According to MACE-MPA-0+D3(BJ) (machine-learned potential), LiBiHf2O6 in No. 12 (+1.6% equibiaxial strain in (001)) has a volume of 15.0 Å³/atom. According to DFT-PBEsol, InGa3Al2N6 in No. 8 (uniaxial strain ∥ [100]: +2%) has a lattice constant a of 12.12 Å, a lattice constant b of 3.196 Å, a lattice constant c of 7.585 Å, a density of 5.416 g/cm³, a mean distance to the nearest neighbour of 1.936 Å and a shortest distance from In to its first shell of neighbours of 2.092 Å. At the MACE-MPA-0 (machine-learned potential) level, ScInO3 in No. 161 shows a volume of 12.6 Å³/atom. At the DFT-PBEsol level, hexagonal germania shows a shear modulus (Hill average) of 25.11 GPa, a Young's modulus (Hill average) of 61.63 GPa, an elastic constant C11 of 56.78 GPa, an elastic constant C12 of 20.65 GPa and an elastic constant C13 of 23.52 GPa. Measurements on it find a C11 of 68.1 GPa (single crystal, Brillouin scattering), a C12 of 25.1 GPa (single crystal, Brillouin scattering) and a C13 of 32 GPa (single crystal, Brillouin scattering). Measurements on GeO2 (amorphous, glass) find a Young's modulus of 43.3 GPa. Measurements on GeO2 (amorphous, vitreous) find a shear modulus of 18.1 GPa (298 K). At the SCAN level, Pt4Zn3Ge3 in No. 10 (remark: doubtful: it includes the strain energy of another functional's geometry) shows a formation energy of -0.48 eV/atom. At the DFT-PBE level, W2SO9 in No. 65 (P = 1.5 GPa) shows a density of states within about 0.4 eV of the Fermi level of 0.145 states/eV per atom. According to PET-OMat-S (machine-learned potential), Al2Cu in No. 164 (+4.5% equibiaxial strain in (11-20)) has an energy relative to the unstrained cell of 30.07 meV/atom and a mean in-plane stress, positive in tension of 6.944 GPa. According to hybrid DFT (HSE06), InSbSeTe2 in No. 160 (remark: doubtful: the step to a band edge, which was taken from another method's bands, may not hold here) has a calculated smallest direct gap of 0.397 eV. At the GW (G0W0@PBE) level, lanthanum lutetium oxide in No. 156 (uniaxial strain ∥ [0001]: +1.6%) (remark: doubtful) shows a calculated smallest direct gap of 5.277 eV. In experiments on unstrained LaLuO3 (perovskite, Pnma), the optical gap is 5.6 eV. At the DFT (r2SCAN) level, SrSc2PbO6 in No. 123 (P = 2 GPa) shows a lattice constant a of 4.093 Å, a lattice constant c of 8.204 Å, a density of 5.809 g/cm³, a mean distance to the nearest neighbour of 2.213 Å and a mean distance from the Sc site to its 6 nearest neighbours of 2.049 Å. At the DFT (r2SCAN) level, HfSiGe2 in No. 115 shows a formation energy of 0.35 eV/atom. According to DFT-PBEsol, gallium phosphide in No. 187 has a longitudinal speed of sound in a polycrystal of 5.067 km/s, a transverse speed of sound in a polycrystal of 2.490 km/s and an elastic Debye temperature of 323.5 K. In the lab, GaP (F-43m) shows a longitudinal speed of sound of 6.3 km/s and a transverse speed of sound of 3.75 km/s. In the lab, GaP (zincblende, F-43m) shows a Debye temperature of 445 K. At the PW91 level, Ba2LuAg3O6 in No. 123 shows a calculated band gap of 0.00 eV. According to vdW-DF-cx, W2Co2CuAl3 in Pmmm (-1.5% biaxial strain in the (100) plane) has a calculated band gap of 0.00 eV. At the DFT-PBE level, SiO2 in R32 shows a shear modulus (Hill average) of 27.29 GPa, a Young's modulus (Hill average) of 71.83 GPa, an elastic constant C11 of 77.46 GPa, an elastic constant C12 of 30.20 GPa and an elastic constant C13 of 61.56 GPa. When SiO2 (amorphous, fused silica) is measured, the Young's modulus is 72 GPa (298 K). When SiO2 (amorphous, vitreous) is measured, the shear modulus is 31 GPa (298 K). According to DFT (r2SCAN), VNbO4 in No. 119 (remark: doubtful: it includes the strain energy of another functional's geometry) has a formation energy of -2.68 eV/atom. At the DFT-PBE level, germanium nitride in No. 220 shows a static dielectric constant of 12.3. Experimentally, Ge3N4 (phase not stated) has a static permittivity of 6.5 (film). At the rev-vdW-DF2 level, WVSeTe3 in No. 156 (at the lattice parameters of WMoSeTe3) shows a mean distance to the nearest neighbour of 2.649 Å and a mean distance from the V site to its 6 nearest neighbours of 2.607 Å. At the DFT-PBEsol level, Ba2LaCu2TlO7 in No. 25 (uniaxial strain ∥ [001]: +1%) (remark: doubtful) shows a density of states within about 0.4 eV of the Fermi level of 0.159 states/eV per atom. At the rigid-ion Morse (force field) level, MgZnSi2O6 in No. 8 (uniaxial strain ∥ [010]: -1%) shows a volume of 10.0 Å³/atom. According to MACE-MPA-0 (machine-learned potential), WNbMo2 in Fm-3m has a volume of 16.4 Å³/atom. According to HSE06@PBE, Sr2HfSnO6 in No. 87 has a calculated band gap of 5.97 eV. According to PET-MAD-S 1.6 (machine-learned potential), corundum-type gallium(III) oxide has a volume of 9.7 Å³/atom. When Ga2O3 (C2/m) is measured, the volume is 10.44 Å³/atom (273 K, diffraction). According to DFT-PBE, Nd7Ni5In6Ge3 in No. 174 has a volume of 22.4 Å³/atom.